First-principles data

compound & space group & case & theory & remark & result & experiment \\
\hline
ordered Sn$_{0.5}$Ge$_{0.5}$ & #186 & -1.2% biaxial strain in the (11-20) plane & GFN1-xTB (tight binding) & - & energy relative to the unstrained cell 2.548 meV/atom; mean in-plane stress, positive in tension -1.234 GPa & - \\
HfBaO$_{2}$F$_{2}$ & #160 & - & PBE & - & energy of formation -3.41 eV per atom & - \\
tetragonal hafnium(IV) oxide & - & +2% biaxial strain in the (110) plane, other dimensions held & GW (G0W0@PBE) & - & calculated band gap 6.31 eV & unstrained HfO2 (P21/c): band gap 5.9 eV \\
KNO$_{3}$ (nitrate of potash) & #59 & started as P21/c & PET-MAD-S 1.6+D3(BJ) (machine-learned potential) & - & volume 13.3 Å³ per atom & KNO3 (R3m): volume 15.04 Å³/atom (123 K, diffraction) \\
Ta2O5 & I4/mmm & at 5 GPa & PBEsol & - & change in volume -3.206 % & - \\
ZrSi$_{5}$N$_{8}$ & #166 & on the lattice of GeSi5N8 & PBE & - & calculated smallest direct gap 1.504 eV & - \\
GaYMg & #189 & - & PBEsol & - & density 4.623 g/cm³; mean distance to the nearest neighbour 2.879 Å; lattice constant a 7.203 Å; lattice constant c 4.387 Å; mean distance from the Y site to its 15 nearest neighbours 3.366 Å & a = 7.269, c = 4.42 Å (293 K, diffraction) \\
V$_{2}$S$_{5}$ (vanadium(V) sulfide) & #59 & - & PET-OMat-S (machine-learned potential) & - & energy relative to the I4/mmm structure -198.3 meV/atom & - \\
MgZnSi2O6 & C2/c & - & HSE06+D3(BJ) & - & calculated smallest direct gap 6.182 eV & - \\
AlSc$_{2}$YN$_{4}$ & #6 & on the lattice of YGa2AlN4 & GW (G0W0@PBEsol) & - & calculated smallest direct gap 3.653 eV & - \\
Zn$_{3}$BeS$_{4}$ & #156 & - & PET-MAD-S 1.6+D3(BJ) (machine-learned potential) & - & lowest optical phonon at the zone centre (negative if imaginary) 60.31 cm⁻¹ & - \\
Al$_{4}$Co$_{15}$Ta & #123 & - & PBE & - & net moment 0.87 μB per atom & - \\
V$_{2}$Zn$_{2}$SiO$_{7}$ & #113 & - & r2SCAN & - & largest spin moment on one atom 1.800 μB & - \\
ordered Zr$_{0.5}$Ti$_{0.5}$O$_{2}$ & #65 & +3% uniaxial strain along [001] & PBEsol & - & energy relative to the unstrained cell 10.42 meV/atom; uniaxial stress, positive in tension 9.658 GPa & - \\
Cu2InAlSe4 & I-4 & +3% uniaxial strain along [100] & PBEsol & doubtful: the gap is so narrow that the bands may be inverted & mean electron mass 0.04 electron masses & - \\
Sn$_{3}$In & #225 & - & r2SCAN & - & energy of formation 0.20 eV per atom & - \\
Sn8Ge7C & F-43m & - & RPBE & - & density of states within about 0.4 eV of the Fermi level 0.143 states/eV per atom & - \\
NiFeRb$_{2}$F$_{6}$ & #160 & - & PBE+U & - & largest spin moment on one atom 3.770 μB & - \\
NiPtCoFe & #47 & -2% biaxial strain in the (001) plane & PBE & - & lattice constant a 3.569 Å; lattice constant b 3.591 Å; lattice constant c 3.821 Å; density 12.50 g/cm³; mean distance to the nearest neighbour 2.532 Å; shortest distance from Co to its first shell of neighbours 2.532 Å & - \\
ordered Zn$_{2}$Sn$_{0.5}$Si$_{0.5}$O$_{4}$ & #82 & -1.5% biaxial strain in the (110) plane & rigid-ion Morse (force field) & - & volume 12.2 Å³ per atom & - \\
WHfO4 & P21/c & - & PET-MAD-S 1.6 (machine-learned potential) & - & lowest optical phonon at the zone centre (negative if imaginary) -73.74 cm⁻¹ & - \\
ordered Hf$_{0.5}$Zr$_{0.25}$Ti$_{0.25}$Se$_{2}$ & #82 & - & PBEsol & - & energy of formation -1.01 eV per atom & - \\
Mo$_{5}$Ta & #10 & - & PBEsol & - & volume 15.7 Å³ per atom & - \\
Al$_{2}$InAs$_{3}$ & #156 & - & PET-OMat-S (machine-learned potential) & - & elastic constant C44 29.58 GPa; Poisson's ratio (Hill average) 0.263; Vickers hardness (empirical estimate) 5.048 GPa; longitudinal speed of sound in a polycrystal 4.929 km/s; transverse speed of sound in a polycrystal 2.795 km/s; elastic Debye temperature 314.6 K & - \\